r2SCAN+D4 predicts that LaBiOS2 (P21/m) has an atomic volume of 23.0 A^3/atom.

r2SCAN+rVV10 predicts that the triclinic Mg4In3Al5S16 (2-10) surface (P-1, #2) (remark: may be polar) has a surface energy σ of 0.79 J/m².

DD-r2SCANH with spin-orbit coupling gives tetragonal SrMgTe2 (I4/mcm, #140) a calculated E_g of 2.41 eV.

DFT-r2SCAN gives trigonal ScZr3Mn2Al6 (P3m1, #156) a bulk modulus B_0 of 107 GPa.

DFT-r2SCAN gives L12 VPd3 an atomic volume of 14.6 A^3/atom. Experiment gives VPd3 (I4/mmm) a volume of 14.34 Å³/atom (diffraction).

DFT-r2SCAN gives the hexagonal AlNbO3 (10-12) surface (P-6m2, #187) (remark: may be polar) a surface energy σ of 2.23 J/m².

DFT-PBEsol gives triclinic La3B3N (P-1, #2) (remark: metallic, and in good metals electrons carry most of the heat) an average sound velocity v_m of 2.96 km/s, a maximum sound velocity over all directions of 5.45 km/s, a minimum sound velocity over all directions of 2.08 km/s, an acoustic impedance Z (polycrystal) of 28.0 MRayl and an amorphous limit of the lattice thermal conductivity at 300 K from the Cahill model of 0.75 W/(m K).

DFT-r2SCAN predicts that monoclinic ScSbF8 (C2/m, #12) has a ρ of 3.06 g/cm3, a formation energy with respect to competing phases of -11 meV/atom and an energy of cohesion of 4.48 eV/atom.

DFT-r2SCAN predicts that orthorhombic ordered Hf2.5Zr1.5N (Ibam, #72) has a shear modulus G of 44 GPa and an elastic modulus (E) of 120 GPa.

DFT-r2SCAN predicts that the hexagonal Hf5NiSb3 (10-10) surface (P63/mcm, #193) (no spin) has a work function Φ of 4.16 eV.

DFT-r2SCAN predicts that Zr7Ga4C5 (P-3m1) has a bulk modulus B_0 of 144 GPa.

DFT-r2SCAN predicts that Ca2AgO2Cl (R-3m) has an atomic volume of 18.8 A^3/atom.

DFT-HSE06 gives MgZn3Se4 (I-42m) a calculated E_g of 2.74 eV.

DFT-HSE06 gives hexagonal ordered GaSe0.5S0.5 (P63mc, #186) a calculated E_g^dir of 2.25 eV and a calculated SOC-corrected band gap of 2.09 eV.

r2SCAN+rVV10 predicts that the (213) surface of chalcopyrite ZnGeP2 (I-42d) has a surface energy σ of 1.15 J/m².

DFT-r2SCAN gives cubic Lu3Cu3Sb4 (I-43d, #220) a ρ of 9.45 g/cm3, a formation energy with respect to competing phases of 18 meV/atom and an energy of cohesion of 4.18 eV/atom.

r2SCAN+rVV10 predicts that the (310) surface of Cd16TeS15 (Im-3m) has a surface energy σ of 0.65 J/m².

r2SCAN+rVV10 predicts that trigonal Pt3Te5Se (P31m, #157) has a bulk modulus B_0 of 59 GPa.

DFT-r2SCAN gives rhombohedral Na3V4B10F2 (R-3m, #166) an atomic volume of 9.0 A^3/atom.

r2SCANh predicts that hexagonal Ca3SbBO3 (P63/mmc, #194) has a ΔE_f of -2.62 eV/atom.

DFT-r2SCAN gives orthorhombic TbLu3Fe4Si8 (Pmm2, #25) a bulk modulus B_0 of 121 GPa.

DFT-r2SCAN gives orthorhombic TiTa3Pt8 (Amm2, #38) a ρ of 18.66 g/cm3, a formation energy with respect to competing phases of 0 meV/atom, an energy of cohesion of 7.03 eV/atom and a density of states at the Fermi energy of 0.30 per eV per atom.

DFT-HSE06 gives BaBi6O4(PO4)4 (P-1) an atomic volume of 14.3 A^3/atom. In experiments on it, the volume is 13.81 Å³/atom (293 K, diffraction).

DFT-r2SCAN predicts that trigonal ThOs2P2 (P3221, #154) has a ΔE_f of -0.92 eV/atom.